Calculations on Nᵢ in LiSc₅Al₂ [P4/mmm, No. 123] with r2SCAN yield a net cell magnetic moment change ΔM for one added N atom of 1.91 μB. Calculations on Na₂C₁₂(BH₄) [P3m1, No. 156] with r2SCAN+rVV10 yield a shear modulus μ of 81 GPa and a Young's modulus of 196 GPa. Calculations on ScAl₂Ge₂ (011̄3) [P3̄m1, No. 164] with r2SCAN yield a specific surface energy of 0.74 J/m2. Measurements on Cu2O (Pn-3m) find a band gap of 2.2 eV (cuprite). Calculations on Cu2O [Pn-3m] with r2SCAN+rVV10 yield a calculated smallest valence-to-conduction band separation at the same k-point of 0.81 eV. With an estimate of Ce³⁺'s light (PBEsol ΔSCF and a learned potential's force constants), we obtain for YMgPO2N2 [Pnma] an estimated ΔE_Stokes(Ce³⁺) of 0.24 eV and an estimated PL linewidth of each Ce(III) doublet component at room temperature of 222 meV. With r2SCAN, we obtain for ZrSn(BO3)2 [R-3] a bulk modulus B0 of 114 GPa. With r2SCAN, we obtain for TiMnGe [P-62m] a theoretical density of 6.37 g cm⁻³, an energy above the convex hull of competing phases of -95 meV/atom, an E_coh of 4.51 eV atom⁻¹ and a density of states at the Fermi level of 0.36 per eV per atom. Calculations on the (100) surface of Na2AgSb [Cmcm] with r2SCAN+rVV10 yield an ionisation energy of 2.90 eV. As measured, Ca3WO6 (P21/c) has a formation enthalpy of -2930.5 kJ/mol, or -3.0372 eV/atom (298 K). Calculations on double perovskite tricalcium tungstate with r2SCAN yield a heat of formation of -3.07 eV atom⁻¹. Calculations on ordered BeTe₀.₂₅Se₀.₇₅ (010) [Pmm2, No. 25] with r2SCAN+rVV10 yield a specific surface energy of 0.62 J/m2. With r2SCAN+rVV10, we obtain for Mg₃₀SnTe₃₂ [P4̄3m, No. 215] a V/N of 33.7 Å^3/atom. With r2SCAN, we obtain for WPt₃ (0001) [P3̄m1, No. 164] (slab: large) a r²SCAN adsorption energy of H of -0.52 eV, an adsorption energy of OH calculated with the r²SCAN functional of 1.16 eV and a difference in adsorption energy (H minus OH) at the r2SCAN level of -1.68 eV. Calculations on Ca₃Pt₂ [R3̄, No. 148] with r2SCAN yield a bulk modulus B0 of 52 GPa. With r2SCAN+rVV10, we obtain for MgGaAlTe₄ [I4̄, No. 82] a V/N of 32.1 Å^3/atom. Calculations on BeZnGe2As4 [Pc] with PBEsol-1/2 yield a PBEsol-1/2 lowest direct band gap minus fundamental band gap of 0.15 eV. With r2SCAN, we obtain for the (311) surface of Os2VAl [Fm-3m] a specific surface energy of 3.58 J/m2. Calculations on AgReO₃ [F4̄3m, No. 216] with r2SCAN yield a largest atom-resolved magnetic moment of 0.71 μB, a saturation magnetic polarisation Js of 0.26 T, an abs(P(EF)) of 96 % and an energy of the lowest non-ferromagnetic order relative to the ferromagnetic state of 34 meV per magnetic atom. With r2SCAN, we obtain for HfZrN₂IBr [P2₁/m, No. 11] a heat of formation of -1.78 eV atom⁻¹. With r2SCAN, we obtain for the (0001) surface of AgTi3Se6 [P-31m] a specific surface energy of 0.28 J/m2. With r2SCAN, we obtain for the (110) surface of Be2GaPN4 [I-4] an ionisation energy of 5.95 eV. With r2SCAN, we obtain for CaLaAgHgO₄ [P2/c, No. 13] a V/N of 18.3 Å^3/atom. With r2SCAN, we obtain for Er3Pt [Pnma] a theoretical density of 10.95 g cm⁻³ and a density of states at the Fermi level of 0.93 per eV per atom. Calculations on Ti₂W₂AlC₃ [P6₃/mmc, No. 194] with r2SCAN yield a V/N of 11.6 Å^3/atom. Calculations on Cs₂YSb₄O₁₂F [R3̄, No. 148] with r2SCAN+rVV10 yield a shear modulus μ of 27 GPa and a Young's modulus of 67 GPa.